Computed values

We ran DFT-r2SCAN on Sr₂ZrPd₃Sb₄ (P4̄m2) and found that its lowest optical-branch frequency at the BZ center (negative for an imaginary mode) is 14.59 cm-1. We ran DFT-PBEsol on MgHgZnSe3 (P63mc) (at 6 GPa) and found that its calculated minimum direct energy gap is 0.500 eV. When TiNbCu₄Al₂ (P4/mmm) ((001) in-plane biaxial strain of +1%) is calculated with DFT-PBEsol, the density of electronic states g(E) within roughly 0.4 eV on either side of the Fermi level is 0.610 states/eV per atom, the spin polarization ratio near the Fermi energy is 1.45 %, the largest local spin magnetic moment μ_spin is 0.465 Bohr magnetons and the average of the two in-plane principal stresses (tension taken as positive) is 1.065 GPa. We ran DFT-r2SCAN on Ti8Ge (I4/mmm) and found that its calculated E_gap is 0.00 eV. Experimentally, TlErS2 (R-3m) has a volume of 25.43 Å³/atom (diffraction). We ran DFT-PBEsol on TlErS2 (P63/mmc) and found that its mean atomic volume is 24.5 A^3/atom. When Rb2CaHgF6 (Fm-3m) is calculated with DFT-HSE06, the calculated E_gap is 5.26 eV. We ran DFT-PBEsol on Hg2Zn2SeTe3 (P-4m2) and found that its E_form is -0.30 eV per atom. When Mn₃Fe₉Co₂Ni (Cm) is calculated with DFT-HSE06, the magnetization M is 2.68 Bohr magnetons per atom. When Ge₃Si₄C₃ (Cm) is calculated with DFT-HSE06, the mean atomic volume is 14.2 A^3/atom. When ordered ScZn₂.₅Hg₀.₅ (Amm2) is calculated with DFT-PBEsol, the E_form is -0.31 eV per atom. We ran MVS on Sc3As2Se (P-3m1) (+1.5% uniaxial strain along [11-20]) and found that its density of electronic states g(E) within roughly 0.2 eV on either side of the Fermi level is 0.280 states/eV per atom. When ZnTiO3 (R-3) is measured, the band gap is 3.1 eV. We ran DD-r²SCANH on LiNbO3-type ZnTiO3 (R3c) and found that its calculated E_gap is 4.86 eV. When ordered Cd₀.₂Zn₀.₈O (I4/mmm) is calculated with DFT-PBEsol (remark: without LO-TO splitting), the highest phonon wavenumber at q = 0 (without LO–TO splitting) is 515 cm-1. When beta1-Ni₃Si ((110) in-plane biaxial strain of +2%) is calculated with DFT-HSE06, the mean atomic volume is 10.6 A^3/atom. When KCN₅O₂ (Cc) is calculated with DFT-HSE06, the mean bond length between the K site and its 8 nearest neighbours is 3.018 Å. We ran MACE-MPA-0 (machine-learned potential) on InGaPAs (Cm) (+1% uniaxial strain along [001]) and found that its mean atomic volume is 25.3 A^3/atom.